Formula & Symmetry & System & Theory & Remark & Result & observed \\
\hline
RhNiSi2 & P4mm & - & SevenNet-l3i5 (machine-learned potential) & doubtful: it relaxed to a cell whose proportions differ from the given one's by over 8% & formation energy -0.6 eV per atom & - \\
CuAlTe2 & Pm & external pressure of 2 GPa & LDA & - & computed smallest direct gap 0.609 eV & CuAlTe2 (I-42d) at ambient pressure: band gap 2.18 eV (single crystal, 80 K, absorption edge from transmission and reflection) \\